When AlMoTa₂N₂ (P4/nmm) is calculated with HSE06, the volume per atom is 12.1 Å^3/atom.
When AlGaInP₃ (P6₃mc) is calculated with PBEsol, the volume per atom is 21.9 Å^3/atom.
We ran PBEsol on GaTi₂B₃ (Imm2) and found that its volume per atom is 10.2 Å^3/atom.
We ran PBEsol on SnSi₇ (R3m) (biaxially strained by -1% in the (0001) plane) and found that its volume per atom is 21.2 Å^3/atom.
We ran MACE-MPA-0 (machine-learned potential) on Zr₂ScMg (P4mm) and found that its volume per atom is 23.1 Å^3/atom.
When InCu₂LaO₄ (P3̄m1) is calculated with vdW-DF-C09, the volume per atom is 16.1 Å^3/atom.
We ran PET-OMAD-S (machine-learned potential) on Nb (Fd-3m) and found that its volume per atom is 18.2 Å^3/atom. In experiments on Nb (Im-3m), the volume is 18.07 Å³/atom (diffraction).
When YLuO3 (Pnma) is calculated with r2SCAN, the volume per atom is 13.5 Å^3/atom.
We ran HSE12s on Al₄FeNi₃ (P4/mmm) and found that its volume per atom is 11.5 Å^3/atom.
When ZnBeS₂ (P4̄m2) is calculated with PET-MAD-S 1.6 (machine-learned potential), the volume per atom is 16.9 Å^3/atom.
We ran HSE06 on AuPt₄ (R3̄m) and found that its volume per atom is 15.6 Å^3/atom.
When ZnSe (P3m1) (biaxially strained by +2% in the (0001) plane) is calculated with Stillinger-Weber (force field), the volume per atom is 23.3 Å^3/atom. In the lab, unstrained ZnSe (F-43m) shows a volume of 22.55 Å³/atom (diffraction).
We ran r²SCAN+SOC on Al₂Ga₄PSb₅ (P3m1) and found that its volume per atom is 27.4 Å^3/atom.
We ran PBEsol on Pb₃Sn₂Se₂Te₃ (R3m) (under uniaxial strain of -2.4% in the [11̄00] direction) and found that its volume per atom is 30.2 Å^3/atom.
When PdPtSi2 (Pmn21) is calculated with PBEsol, the volume per atom is 14.7 Å^3/atom.
We ran r2SCAN on W3Mo6MnCr2 (Imm2) and found that its volume per atom is 14.6 Å^3/atom.
We ran mBEEF on Cs2KMoF6 (Fm-3m) and found that its volume per atom is 20.2 Å^3/atom.
We ran HSE06 on NiMg₂O₃ (Immm) (under uniaxial strain of -1.5% in the [100] direction) and found that its volume per atom is 9.1 Å^3/atom.
We ran r2SCAN on CaF2-type CoSi₂ (biaxially strained by +2% in the (110) plane) and found that its volume per atom is 12.8 Å^3/atom. As measured, unstrained CoSi2 (Fm-3m) has a volume of 12.87 Å³/atom (diffraction).
We ran HSE06 on In₂Pd (I4/mcm) and found that its volume per atom is 20.6 Å^3/atom.
We ran PET-OMAD-S (machine-learned potential) on TaRbSI₄ (C2) and found that its volume per atom is 36.3 Å^3/atom.
When HgCaO₂ (R3̄m) (under uniaxial strain of +3% in the [112̄0] direction) is calculated with r2SCAN, the volume per atom is 17.7 Å^3/atom.
We ran MACE-MPA-0+D3(BJ) (machine-learned potential) on Ag₄Y₃LaTe₈ (P1) and found that its volume per atom is 29.1 Å^3/atom.
When BaCa₂PBi (P4mm) is calculated with vdW-DF3-opt2, the volume per atom is 37.4 Å^3/atom.